DFT results

Ca<sub>3</sub>TeO<sub>6</sub> (R-3, no. 148) | r²SCAN | average Bader volume of Ca 12.1 Å³ | average Bader volume of Te 8.5 Å³ | average Bader volume of O 16.0 Å³
lithium niobium oxide (Li<sub>7</sub>Nb<sub>8</sub>O<sub>24</sub>) (P1, no. 1) | r²SCAN | elastic tensor component C<sub>24</sub> -2.0 GPa | elastic tensor component C<sub>25</sub> -2.5 GPa | elastic tensor component C<sub>26</sub> -4.8 GPa | elastic tensor component C<sub>34</sub> -3.9 GPa | elastic tensor component C<sub>35</sub> 1.7 GPa | elastic tensor component C<sub>36</sub> 5.7 GPa
Pd-Cu-Au compound Pd<sub>5</sub>Cu<sub>6</sub>Au (Immm, no. 71) | r²SCAN | unscreened free-electron (Drude) plasma energy 5.86 eV | −ε<sub>1</sub>/ε<sub>2</sub> at 633 nm 0.51 | solar energy absorption of an opaque layer 35 % | visible light transmission (VLT) through a 10 nm film 27 % | energy width ΔE of the hyperbolic window 0.00 eV | mean imaginary part of the interband dielectric function from 800 to 2500 nm 27
CoW(PO4)2 (P21/m) | r2SCAN+U | Néel point 38 K | mean-field transition temperature T<sub>MF</sub> 65 K | Weiss temperature -75 K | bandwidth of spin-wave excitations 19 meV | maximum magnon velocity v<sub>max</sub> 4.1 km/s | velocity of the slowest spin waves 1.9 km/s
Sc-Rh-Ga compound ScRh<sub>6</sub>Ga<sub>5</sub> (Cmmm, no. 65) | r²SCAN | average Bader volume of Sc 9.1 Å³ | average Bader volume of Rh 16.9 Å³ | average Bader volume of Ga 11.3 Å³
Sc-Zr-Ga compound ScZrGa (Fmmm, no. 69) | r²SCAN | nearest-neighbour spacing d(Ga–Ga) 2.79 Å | shortest Sc–Ga bond length 2.84 Å | shortest Zr–Ga bond length 2.92 Å
cesium gold selenide (CsAu<sub>3</sub>Se<sub>2</sub>) (P-3m1, no. 164) | r2SCAN+rVV10 | average volume per atom 29 Å^3/atom [measured: volume = 29.64 Å³/atom (diffraction)]
Li2Ca(CO3)2 (R-3) | r2SCAN+rVV10 | average volume per atom 10 Å^3/atom
Y-Ni-Zn compound YNi<sub>2</sub>Zn (P6<sub>3</sub>/mmc, no. 194) | r²SCAN | mean atoms-in-molecules (AIM) charge on Y 1.66 e | mean atoms-in-molecules (AIM) charge on Ni -0.76 e | mean atoms-in-molecules (AIM) charge on Zn -0.14 e
Hg3SiSe2F6 (P-3m1) | r2SCAN+rVV10 | average volume per atom 18 Å^3/atom
La2Pd4GeP3 (P4mm) | r²SCAN (remark: metallic, and in good metals electrons carry most of the heat) | B/G 2.29 | longitudinal elastic wave velocity (v<sub>l</sub>) 5.01 km/s | S-wave velocity V<sub>S</sub> 2.63 km/s | average speed of sound 2.94 km/s | Debye temperature 334 K | κ<sub>ph</sub>,min 0.83 W/mK
Al2(Se2O5)(SeO3)2 (Pc) | r²SCAN | average Bader volume of Al 3.2 Å³ | average Bader volume of Se 15.5 Å³ | average Bader volume of O 14.2 Å³
Zr5CS5 (C2/m) | r²SCAN | product of resistivity and electron mean free path along the least favourable axis 104 ×10⁻¹⁶ Ω m²
SrIr6SiAs3 (P-6m2) | r²SCAN | ε<sub>1</sub> at 633 nm 13 | optical dielectric constant (imaginary part, 633 nm) 18
lithium molybdenum chloride (LiMo<sub>6</sub>Cl<sub>13</sub>) (P-1, no. 2) | r2SCAN+U | B/G 1.60 | longitudinal elastic wave velocity (v<sub>l</sub>) 2.07 km/s | S-wave velocity V<sub>S</sub> 1.21 km/s | average speed of sound 1.34 km/s | Debye temperature 134 K | κ<sub>ph</sub>,min 0.28 W/mK
cadmium palladium neptunium oxide (Cd<sub>2</sub>PdNpO<sub>6</sub>) (C2/m, no. 12) | r2SCAN+U | magnitude of m<sub>s</sub>(Np) with SOC 0.90 Bohr magnetons